Calculated properties

crystal; space group; case; method; remark; result; lab value
Nb5VIn2; I4/mmm; -; MACE-MPA-0 (machine-learned potential); -; bulk elastic modulus 126 GPa; -
V5NbC2N4; Amm2; -; GGA-PBEsol; -; "lowest q = 0 optical phonon frequency ν_opt (minus sign if imaginary) 189.5 cm⁻¹; electron-phonon coupling constant λ 0.406; electron MFP at room temperature 5.665 nm"; -
1T-VSe2; P-3m1; -1% uniaxial strain along [0001]; HSE12s; -; max. atomic spin moment ms 1.794 Bohr magnetons; -
LaAuGa6; P4/mmm; P = 20 GPa; TM; doubtful: the cell isn't fully relaxed; density of states N(E) averaged over approximately EF ± 0.2 eV 0.234 states/eV per atom; -
SrNi2Al; R-3m; -; HSE12; -; "density of states N(E) averaged over approximately EF ± 0.2 eV 0.345 states/eV per atom; average band velocity magnitude at EF 6.030 10⁵ m/s"; -
Y2Ge2O7; C2/m; -; GGA-PBEsol; -; Γ-point frequency of the computational cell's topmost phonon branch 933.6 cm⁻¹; -
Y2In2GaN5; R-3m; -; r²SCAN; -; static εr 49.4; -
Rh2CuNi3; Cmmm; -; DFT-LDA; -; "density of states N(E) averaged over approximately EF ± 0.2 eV 1.864 states/eV per atom; spin polarisation of the electronic states near the Fermi level -12.03 %; max. atomic spin moment ms 0.208 Bohr magnetons"; -
ordered InP0.5As0.25Sb0.25; P3m1; -; mBEEF; -; calculated E_gap 0.00 eV; -
AlHf4N4; I4/m; -; GGA-PBEsol; -; density of states N(E) averaged over approximately EF ± 0.2 eV 0.418 states/eV per atom; -
LaRhGe3; I4mm; using the LaCoGe3 cell parameters; rev-vdW-DF2; -; calculated E_gap 0.00 eV; unstrained LaRhGe3 (I4mm): band gap = 0 eV (a metal, no gap)
ordered Tl2PtSTe0.5Se0.5; Cm; -; HSE; doubtful; calculated E_gap 0.38 eV; -
Heusler TiRu2Sn; -; -; GGA-PBEsol; -; "Poisson's ratio (Hill) 0.282; longitudinal sound velocity vl (polycrystalline) 6.151 km/s; S-wave velocity of the polycrystalline material 3.389 km/s; elastic Debye temperature θD 455.5 K"; -
Ta3Ru; P4/mmm; -; HSE; -; "density of states N(E) averaged over approximately EF ± 0.2 eV 0.297 states/eV per atom; average band velocity magnitude at EF 7.292 10⁵ m/s"; -
Ba2TiPtO6; Fm-3m; -; HSE; -; calculated Eg^dir 2.486 eV; -
NaLiCdO2; P3m1; biaxially strained by -1.5% in the (11-20) plane; TM; -; calculated Eg^dir 1.020 eV; -
RhPtAs; F-43m; -; RPA@r2SCAN; doubtful: it includes the strain energy of another functional's geometry; formation energy per atom -0.28 eV per atom; -
B11 TiAu; P4/nmm; +1.12% [110]/[001] shear strain; HSE; -; "density of states N(E) averaged over approximately EF ± 0.2 eV 0.395 states/eV per atom; average band velocity magnitude at EF 5.558 10⁵ m/s; strain energy per atom 0.614 meV per atom; tangential stress 1.108 GPa"; -
HfV3P2; I4mm; (110) in-plane biaxial strain of +1.5%, no out-of-plane cell relaxation; GGA-PBEsol; -; lowest q = 0 optical phonon frequency ν_opt (minus sign if imaginary) 116.0 cm⁻¹; -
Mo2ZrN; Cmmm; -; LAK; -; "density of states N(E) averaged over approximately EF ± 0.2 eV 0.750 states/eV per atom; average band velocity magnitude at EF 3.365 10⁵ m/s"; -
ordered HgS0.8Se0.2; R3m; -; MACE-MPA-0 (machine-learned potential); -; "Hill-averaged shear modulus GH 14.28 GPa; polycrystalline Young's modulus (Hill) 38.82 GPa; elastic stiffness coefficient c11 70.56 GPa; elastic stiffness coefficient c12 35.54 GPa; elastic stiffness coefficient c13 30.94 GPa; elastic stiffness coefficient c33 79.07 GPa"; -
Ti2S; P-3m1; -; GFN1-xTB (tight binding); -; calculated E_gap 0.00 eV; Ti2S (Pnnm): band gap = 0 eV (metallic, no gap)
V2Co3; I4/mmm; P = 16 GPa; GGA-PBEsol; -; total magnetic moment per atom 0.35 Bohr magnetons per atom; -
PtCu2Al; P4/mmm; -; HSE; doubtful: it includes the strain energy of another functional's geometry; formation energy per atom -0.55 eV per atom; -
ScGaAl2N4; Cmmm; +0.75% uniaxial strain along [100]; r²SCAN; -; calculated Eg^dir 2.721 eV; -
Sc6Ga2O; Fm-3m; using the Sc6Al2O cell parameters; TM; -; density of states N(E) averaged over approximately EF ± 0.2 eV 1.063 states/eV per atom; -
Ti2VB2; P4/mbm; -; GGA-PBEsol; without LO-TO splitting; highest Γ-point phonon frequency 722 cm⁻¹; -
RbBa2SbO; P4/mmm; -; ωB97X; -; calculated Eg^dir 4.582 eV; -
ordered Ga0.875Al0.125As0.875P0.125; R3m; -; GGA-PBEsol; -; lowest q = 0 optical phonon frequency ν_opt (minus sign if imaginary) 31.31 cm⁻¹; -
KAgNaIrH6; F-43m; -; DFT-LDA; -; calculated E_gap 2.89 eV; -
BeZn2S3; R3m; -; mBJ; -; orientationally averaged effective hole mass (harmonic average) 0.674 m₀; -
zincite (zinc(II) oxide); -; +4.5% [1-100]/[11-20] shear strain; DFT-LDA; without LO-TO splitting; highest Γ-point phonon frequency 554 cm⁻¹; unstrained ZnO (P63mc): highest zone-centre phonon = 551.7 cm⁻¹ (single crystal, 10 K, inelastic neutron scattering)